Calculated properties

[PET-OMat-S (machine-learned potential)] Sn3Ge7Si2 (Cm): softest optical mode frequency at q = 0 (negative if unstable) = 26.61 cm⁻¹
[r2SCAN] ZnGa2O4 spinel: theoretical smallest direct gap = 3.344 eV
[r2SCAN] Na2MgH4 (I4/mmm) (remark: doubtful): m_e* = 0.59 m0
[PBEsol] Ca3Sc2O7 (I4/mmm): optical reflectivity at a wavelength of 589 nm = 1.628 %, refractive index at a wavelength of 589 nm = 1.169, extinction coefficient κ (λ = 589 nm) = 0.221, refractive index at a wavelength of 193 nm = 2.229, extinction coefficient κ (λ = 193 nm) = 1.278
[r2SCAN+D3(BJ)] CF4 phase II, at a pressure of 0.5 GPa (remark: doubtful: two programs disagree under rVV10): cell volume per atom = 12 A^3/atom [experimental value: CF4 (C2/c) at ambient pressure: volume = 13.32 Å³/atom (diffraction)]
[HSE06] MgCdHg2S4 (P3m1), in the MgCdHg2Se4 lattice: average nearest-neighbor distance ⟨d_NN⟩ = 2.631 Å, ⟨d⟩ from the S site to its 4 NNs = 2.650 Å
[PET-MAD-S 1.6 (machine-learned potential)] Pb3CdSe2Te2 (R-3m), -0.75% isotropic strain within the (11-20) plane: strain energy = 0.575 meV per atom, average in-plane stress (σ_xx + σ_yy)/2 (tensile > 0) = -0.418 GPa
[HSE06] Mg3ZnV2O8 (R-3m), uniaxial ε_[0001] = +2.4%, ε_⊥ = 0: magnetic moment per atom = 0.1 Bohr magnetons per atom
[HSE06] W3Ru4Ti (I4/mmm): K_0 = 305 GPa
[HSE06] CaLaIrZn (Amm2): theoretical energy gap = 0.0 eV
[LDA (VWN)] hexagonal close-packed Ru: theoretical energy gap = 0.0 eV [experimental value: band gap = 0 eV (hexagonal, a metal, no gap)]
[r2SCAN] Co4Ni5Pt (Amm2), +5.4% shear deformation between [100] and [001]: theoretical energy gap = 0.0 eV
[r2SCAN] Mn2Co5Si (Pbam) (remark: doubtful: the cells may differ in a second way, such as a distortion that only some of them made, so their differences needn't come from the stated change): ΔH_f = -0.2 eV atom⁻¹
[PBEsol] BiO2 (C2/c), +1% biaxial strain in the (001) plane: theoretical smallest direct gap = 1.161 eV [experimental value: unstrained BiO2 (monoclinic, C2/c): optical gap = 2.0 eV (powder, UV-Vis diffuse reflectance)]
[r2SCAN] InAl5PSb5 (P3m1): cell volume per atom = 29 A^3/atom
[LDA] Sc5GeSeS4 (C2/m), +3.6% biaxial strain in the (010) plane, other dimensions held: density of electronic states g(E) within roughly 0.4 eV on either side of the Fermi level = 0.259 states/eV per atom
[HSE06] CdAlPS (R3m): elastic stiffness coefficient c33 = 148.1 GPa, elastic stiffness coefficient c44 = 28.77 GPa, ν_VRH = 0.303, polycrystalline longitudinal elastic wave velocity v_l = 5.655 km s⁻¹, transverse sound velocity v_t of the polycrystalline aggregate = 3.004 km s⁻¹, elastic Debye temperature θ_D = 353.9 K
[r2SCAN] ordered Sn0.5Si0.5Pb7 (R3m): density of electronic states g(E) within roughly 0.4 eV on either side of the Fermi level = 0.269 states/eV per atom
[PBEsol] Co4Pt5Cd (P4/mmm), in the Co4Pt5Zn lattice: average nearest-neighbor distance ⟨d_NN⟩ = 2.583 Å, ⟨d⟩ from the Cd site to its 12 NNs = 2.793 Å
[r2SCAN+D3(BJ)] GaCl3 (P-1): longest Ga bond length in the first coordination shell = 2.302 Å
[r2SCAN] NbMn8Co3 (P3m1) (remark: doubtful): elastic stiffness coefficient c44 = 57.36 GPa, largest local magnetic moment (spin contribution) = 3.309 μB
[r2SCAN] Sr3MgFe2O9 (P-3m1): cell volume per atom = 11 A^3/atom
[PET-MAD-S 1.6 (machine-learned potential)] ScBiO4 (Cmmm), at 2 GPa: cell volume per atom = 13 A^3/atom
[LDA] VBr2I (Ama2), spins 90° spiral: magnetic moment per atom = 0.0 Bohr magnetons per atom